{"formula": "LaPdSb2", "sg": "P4/nmm", "xc": "PBEsol+D3(BJ)", "N(E) within ~0.4 eV of EF [states/eV per atom]": 0.608}
{"formula": "strontium molybdenum fluoride SrMoF6", "sg": "Fm-3m", "xc": "WC", "net spin moment [μB per atom]": 0.25}
{"formula": "BeSnPAs", "sg": "I212121", "xc": "DFT-PBEsol", "mean atomic volume [Å3/atom]": 20.7}
{"formula": "yttrium ruthenate pyrochlore", "case": "-1.5% uniaxial strain along [001]", "experimental value": "unstrained Y2Ru2O7 (Fd-3m): ordered moment = 1.36 μB (for Ru, roughly, by neutron scattering)", "xc": "DFT-r2SCAN", "N(E) within ~0.4 eV of EF [states/eV per atom]": 0.240, "spin polarization near the Fermi level [%]": -94.10, "max. atomic spin moment ms [Bohr magnetons]": 1.602, "E_strain [meV/atom]": 2.248, "stress along the uniaxial loading direction (positive for tension) [GPa]": -3.785}
{"formula": "Sb3GaN4", "sg": "P3m1", "xc": "DFT (LDA)", "remark": "doubtful: it relaxed to a cell whose proportions differ from the given one's by over 8%", "ΔEf [eV atom⁻¹]": 0.33}
{"formula": "Pt-Ni compound Pt5Ni2", "sg": "I4/mmm", "case": "+1.5% uniaxial strain along [110]", "xc": "MACE-MPA-0 (machine-learned potential)", "mean atomic volume [Å3/atom]": 14.5}
{"formula": "Ta-Ru-Fe-Tl compound TaRuFeTl", "sg": "F-43m", "xc": "DFT-HSE06", "Hill shear modulus [GPa]": 113.4, "E_VRH [GPa]": 291.3, "elastic stiffness constant C11 [GPa]": 348.1, "elastic stiffness constant C12 [GPa]": 163.4, "elastic stiffness constant C44 [GPa]": 130.1, "Poisson's ratio (Voigt–Reuss–Hill average)": 0.284}
{"formula": "Li2CuPS4", "sg": "I-42m", "xc": "vdW-DF-cx", "mean atomic volume [Å3/atom]": 18.6}
{"formula": "CsCaClBr2", "sg": "Cmcm", "xc": "DFT-r2SCAN", "mean atomic volume [Å3/atom]": 34.8}
{"formula": "VNiSi3", "sg": "P2/m", "case": "on the lattice of HfNiSi3", "xc": "DFT-r2SCAN", "N(E) within ~0.2 eV of EF [states/eV per atom]": 0.389, "spin polarization near the Fermi level [%]": 34.76, "max. atomic spin moment ms [Bohr magnetons]": 2.121}
{"formula": "Ba2CoPO6", "sg": "Fm-3m", "xc": "PBEsol+SOC", "N(E) within ~0.2 eV of EF [states/eV per atom]": 0.427, "max. atomic spin moment ms [Bohr magnetons]": 2.749, "maximum on-site orbital magnetic moment (absolute value) [Bohr magnetons]": 0.149}
{"formula": "calcium hafnium manganese oxide Ca3HfMn2O9", "sg": "P-3m1", "xc": "rSCAN", "net spin moment [μB per atom]": 0.00}